DFT results

r2SCAN predicts that InAl3Sb4 in I-42m (ε_biax = +1% in the (100) plane) has a volume of 31 Å³ per atom.

r2SCAN gives RuRhPtAl3 in Amm2 (ε_biax = +3% in the (001) plane) a density of states within about 0.2 eV of the Fermi level of 0.225 states/eV per atom, an energy relative to the unstrained cell of 26.30 meV/atom and a mean in-plane stress, positive in tension of 9.756 GPa.

r2SCAN predicts that Sc2NbSiO7 in Cm has a volume of 13 Å³ per atom.

r2SCAN gives MgBeSn2P4 in I-4 a static dielectric constant of 12.

r²SCAN+rVV10 gives Mn2Fe2HfZrSi4 in C222 a calculated band gap of 0.0 eV.

LDA gives PbGeSi6 in Cm (remark: doubtful: the gap is so narrow that the bands may be crossed or inverted) a calculated smallest direct gap of 0.378 eV.

AM05 predicts that Sc3Mn2Zn in P4/mmm has a density of states within about 0.2 eV of the Fermi level of 1.234 states/eV per atom, a spin polarisation near the Fermi level of -65.19 % and a largest spin moment on one atom of 2.026 μB.

HSE06 predicts that CuBC4N4 (copper(I) tetracyanoborate) in P-43m (uniaxial [001] strain of -4.5%, laterally clamped) has a calculated band gap of 4.8 eV.

r²SCAN+SOC gives γ-TaNO (ε_biax = -1.2% in the (100) plane) a volume of 13 Å³ per atom. In the lab, unstrained TaNO (C2/m) shows a volume of 13.51 Å³/atom (diffraction).

HSE03 predicts that AuBSe2 in I-42d has a calculated band gap of 1.4 eV.

r2SCAN gives LaFe2Si in R-3m a density of 6.153 g/cm³, a mean distance to the nearest neighbour of 2.509 Å, a lattice constant a of 4.101 Å, a lattice constant c of 15.49 Å and a mean distance from the Fe site to its 6 nearest neighbours of 2.413 Å.

HSE06 gives RbSrH2F in P4/mmm (remark: without LO-TO splitting) a highest zone-center phonon of 1080 cm⁻¹.

r2SCAN predicts that WMo2 in P4/nmm (constrained to the TaMo2 lattice) has a calculated band gap of 0.0 eV.

PET-OMat-S (machine-learned potential) predicts that PbSiC in P-3m1 (remark: without LO-TO splitting) has a highest zone-center phonon of 1427 cm⁻¹.

LDA gives MgZnO2 in R3m (ε_biax = +1% in the (0001) plane) an energy relative to the unstrained cell of 1.537 meV/atom and a mean in-plane stress, positive in tension of 2.713 GPa.

PET-OMAD-S+D3(BJ) (machine-learned potential) gives CsRbLi2ZrSe4 in P2 (remark: without LO-TO splitting) a highest zone-center phonon of 450 cm⁻¹.

rev-vdW-DF2 predicts that Bi2S2Te in C2/m has a bulk modulus of 38 GPa.

PBEsol gives NbNi2 in Immm (ε_biax = +2.4% in the (001) plane) a density of states within about 0.2 eV of the Fermi level of 0.737 states/eV per atom, a mean Fermi velocity of 3.782 10⁵ m/s, an energy relative to the unstrained cell of 15.96 meV/atom and a mean in-plane stress, positive in tension of 8.251 GPa.

BEEF-vdW gives CaPbC4N4S4 in C2 an electron effective mass of 1.02 electron masses.

PBEsol gives KAgBiCl6 in C2 a formation energy of -1.0 eV per atom.

PET-OMAD-S (machine-learned potential) gives InAlPAs in P3m1 a formation energy of -0.3 eV per atom.

HSE06 gives Ba3As2O8 in R-3m a calculated smallest direct gap of 6.487 eV.

r2SCAN predicts that CaLaRu2Sn2 in P4mm (+4.5% biaxial strain parallel to (001), zero out-of-plane strain) has a lowest optical phonon at the zone centre (negative if imaginary) of 68.61 cm⁻¹.

PBEsol predicts that CsLiTeO4 in F-43m has a shear modulus (Hill average) of 10.37 GPa, a Young's modulus (Hill average) of 28.08 GPa, an elastic constant C11 of 37.79 GPa, an elastic constant C12 of 29.37 GPa and an elastic constant C44 of 18.64 GPa.